DFT results

r2SCAN gives ScTi9N9 [P-1] an average volume per atom of 10.1 Å3/atom.
r2SCAN+rVV10 predicts that BaAl$_{4}$Se$_{7}$ [Pc, no. 7] has an average volume per atom of 26.2 Å3/atom. As measured, it has a volume of 25.32 Å³/atom (93 K, diffraction).
r2SCAN predicts that a statistically disordered mixed crystal of Nb$_{3}$Te$_{0.25}$Pb$_{0.75}$ [Pm$\bar{3}$n, no. 223] has an average volume per atom of 18.9 Å3/atom.
r2SCAN predicts that a random alloy of Co2Mn0.25Nb0.75Ga [Fm-3m] has an average volume per atom of 12.6 Å3/atom.
r2SCAN+rVV10 predicts that BiSnSe [R3m, no. 160] has an average volume per atom of 31.1 Å3/atom.
r2SCAN gives Nb$_{12}$O$_{29}$ [C2/m, no. 12] an average volume per atom of 14.1 Å3/atom. When Nb12O29 (C2/m) is measured, the volume is 13.96 Å³/atom (diffraction).
r2SCAN gives SrCaYBiO$_{6}$ [P$\bar{1}$, no. 2] an average volume per atom of 14.3 Å3/atom.
r2SCAN gives a statistically disordered mixed crystal of Ca$_{2}$Ge$_{0.25}$Si$_{0.75}$O$_{4}$ [Pnma, no. 62] an average volume per atom of 13.9 Å3/atom.